Simulation summary

At the r²SCAN+U+rVV10 level, Rb2WCl6 (space group C2/m) (remark: without LO-TO splitting) shows an ω_max(Γ) of 347 cm-1. Experimentally, Rb2WCl6 (Fm-3m) has a highest zone-centre phonon of 348 cm⁻¹ (powder, Raman).
At the r2SCAN level, AuAsO4 (space group C2/c) (300 K) shows a frequency at which the normalised accumulated lattice thermal conductivity for 100 nm crystallites reaches 50% of 70 cm-1 and a frequency at which the normalised accumulated lattice thermal conductivity for 100 nm crystallites reaches 90% of 206 cm-1.
According to HSE06 + SOC, p-type carriers in orthorhombic palladium diselenide (space group Pbca) has a 300 K Seebeck coefficient when doped to 1e+18 carriers per cubic centimeter of 508 uV/K, a 300 K Seebeck coefficient when doped to 1e+19 carriers per cubic centimeter of 312 uV/K, a 300 K Seebeck coefficient when doped to 1e+20 carriers per cubic centimeter of 128 uV/K and a 300 K Seebeck coefficient when doped to 1e+21 carriers per cubic centimeter of 24 uV/K.
According to r²SCAN + SOC, Cu2BeSiSe4 (space group I-42m) (remark: The undoped crystal's own electrons and holes change the coefficient by 10 μV/K or more up to 10¹⁸ per cm³ at 900 K, and the second set's often at heavier doping and lower temperature too. Those values hang on the gap, and on giving electrons and holes the same relaxation time. r2SCAN usually makes a gap too narrow. HSE06 gives these bands a gap of 1.63 eV) has an undoped electrical conductivity over relaxation time along the a axis at 600 K of 0.00066 ×10¹⁸ per Ω m s, an undoped electrical conductivity over relaxation time along the a axis at 900 K of 0.030 ×10¹⁸ per Ω m s, a c-axis electrical conductivity per relaxation time σ/τ of the undoped material at 600 K of 0.00041 ×10¹⁸ per Ω m s and a c-axis electrical conductivity per relaxation time σ/τ of the undoped material at 900 K of 0.016 ×10¹⁸ per Ω m s.